Computed values

Formula  Space group  Method  Result  experimental value
Ca3Ga3TaSi2O14  P321  r2SCAN+D4  cell length a 8.076 angstrom; length of lattice vector c 4.968 angstrom  a = 8.107, c = 4.982 Å (single crystal, single-crystal X-ray diffraction)
Ti<sub>2</sub>Ga  P6<sub>3</sub>/mmc  revPBE+D3  formation energy -0.46 eV/atom  formation enthalpy = -117 kJ/mol (powder, 298 K, direct synthesis calorimetry)